First-principles data

YMg3 (Fm-3m) (at 3 GPa) was studied in GGA-PBEsol, where its volume equals 22.4 Å³/atom. AlW₃Mo₄ (P2, monoclinic) was studied in EAM (force field), where its volume equals 16.0 Å³/atom. RuSe₂ (Pa3̄, cubic) was studied in GGA-PBE, where its volume equals 18.0 Å³/atom. As measured, it has a volume of 17.41 Å³/atom (diffraction). Within GGA-PBEsol, HfNbP2 (P-6m2) (+0.75% uniaxial strain along [1-100]) is found to have a volume of 16.7 Å³/atom. CoNiGeSi (Pmm2, orthorhombic) was studied in GGA-PBEsol, where its volume equals 11.8 Å³/atom. Within PET-OMAD-S (machine-learned potential), AlGa₃N₄ (Pm, monoclinic) is found to have a volume of 11.2 Å³/atom. YSc₂In₂N₅ (R3̄m, rhombohedral) (+0.8% biaxial strain parallel to (0001)) was studied in GGA-PBEsol, where its volume equals 12.5 Å³/atom. Within GGA-PBEsol, SiGe (Ama2, orthorhombic) (uniaxial strain ε = +2% along [010]) is found to have a volume of 21.6 Å³/atom. ScBa2NbO6 (P4/mmm) (+0.8% biaxial strain in the (001) plane) was studied in MACE-MPA-0 (machine-learned potential), where its volume equals 14.7 Å³/atom. Within PBE+D3(BJ), TaPtSe₄ (P2/m, monoclinic) (external pressure of 3 GPa) is found to have a volume of 20.4 Å³/atom. HfSSe (P2/m) (+1.5% biaxial strain in the (100) plane) was studied in PET-OMat-S+D3(BJ) (machine-learned potential), where its volume equals 23.5 Å³/atom. AlGaB₂As₄ (P4̄2m, tetragonal) was studied in MACE-MPA-0 (machine-learned potential), where its volume equals 18.5 Å³/atom.